Simulation summary

Within hybrid DFT (HSE06), cubic Pb$_{2}$ScTaO$_{6}$ is found to have a computed least direct gap of 3.65 eV and a computed band gap with spin-orbit coupling of 3.26 eV. DySCl (P2$_{1}$/c, no. 14) was studied in r²SCAN+rVV10, where its density equals 5.28 g/cm³ and its energy above competing phases equals -2 meV/atom. Y$_{4}$SeS$_{3}$ (P6$_{3}$/mmc, no. 194) was studied in DFT (r2SCAN), where its volume equals 21.9 Å³/atom. The (01$\bar{1}$) surface of HfTi$_{7}$O$_{16}$ (P1, no. 1) was studied in DFT (r2SCAN), where its surface energy equals 1.16 J/m2. The (01-15) surface of Li8Pb3 (R-3m) was studied in DFT (r2SCAN), where its work function equals 3.42 eV. AgHg$_{2}$AlSe$_{4}$ (I$\bar{4}$2m, no. 121) was studied in r²SCAN+rVV10, where its volume equals 26.6 Å³/atom. Within r²SCAN+rVV10, NaCrSe$_{2}$ (R$\bar{3}$m, no. 166) is found to have an elongation of the equilibrium shape of 1, a flatness of the equilibrium shape of 1.03, a share of the equilibrium shape on its main form of face of 82 %, a mean surface energy of the equilibrium shape of 0.61 J/m², a formation energy of a 5 nm particle of -0.994 eV per atom and a sphericity of the equilibrium shape of 0.845. Within DFT (r2SCAN), the (331) surface of FeNi$_{7}$ (Fm$\bar{3}$m, no. 225) is found to have a surface energy of 2.49 J/m2. Ca8Zr3OsO16 (C2/m) was studied in DFT (r2SCAN), where its energy of formation equals -3.20 eV/atom. Within DFT (r2SCAN), Zr2Si (I4/mcm) is found to have a computed band gap of 0.00 eV. In the lab, it shows a band gap of 0 eV (tetragonal, metallic, no gap). M'-type terbium orthotantalate was studied in hybrid DFT (HSE06) (remark: 4f levels left out), where its computed band gap equals 5.72 eV. When TbTaO4 (C2/c) is measured, the band gap is 4.0 eV (optical transmittance). Zr$_{4}$MnCu (I422, no. 97) was studied in DFT (r2SCAN), where its computed band gap equals 0.00 eV. Within r²SCAN+rVV10, Hf$_{3}$Zn$_{3}$O (Fd$\bar{3}$m, no. 227) is found to have a computed band gap of 0.00 eV. Mg$_{2}$Zn$_{3}$SeS$_{4}$ (I$\bar{4}$m2, no. 119) was studied in DD-r²SCANH with spin-orbit coupling, where its computed band gap equals 4.22 eV. double perovskite Ba$_{2}$ZnMoO$_{6}$ was studied in hybrid DFT (HSE06), where its computed band gap equals 3.63 eV. Within DFT (r2SCAN), the (101) surface of Ti4TaMo (C2/m) is found to have a surface energy of 2.18 J/m2. Cu$_{2}$ZnGeTe$_{3}$S (Cm, no. 8) was studied in HSE06+D3, where its net moment equals 0.00 μB/atom. LaBi$_{3}$Te$_{6}$ (P2$_{1}$/m, no. 11) was studied in G0W0 with spin-orbit coupling, where its computed band gap equals 0.44 eV. Within DFT (r2SCAN), Ba$_{3}$La$_{2}$Ti$_{2}$Nb$_{2}$O$_{15}$ (P$\bar{3}$m1, no. 164) is found to have a density of 6.24 g/cm³, an energy above competing phases of 28 meV/atom and a cohesive energy of 6.66 eV/atom. The (110) surface of Li$_{2}$Ga$_{2}$TeSe$_{3}$ (C2, no. 5) was studied in DFT (r2SCAN), where its surface energy equals 0.42 J/m2. Within DFT (r2SCAN), Bi$_{7}$CuV$_{8}$O$_{32}$ (P1, no. 1) is found to have an energy of formation of -2.02 eV/atom. The (112) surface of Nb$_{5}$Si$_{3}$ (I4/mcm, no. 140) was studied in DFT (r2SCAN), where its surface energy equals 2.40 J/m2. Ag2MgSiSe4 (Pc) was studied in hybrid DFT (HSE06), where its computed least direct gap equals 2.37 eV, its density equals 4.77 g/cm³ and its energy above competing phases equals -4 meV/atom. Within r²SCAN+rVV10, AlB2-type HfB2 (P6/mmm) is found to have a shear modulus of 257 GPa and a Young's modulus of 580 GPa. When HfB2 (P6/mmm) is measured, the shear modulus is 223 GPa (ceramic) and the Young's modulus is 500 GPa (298 K).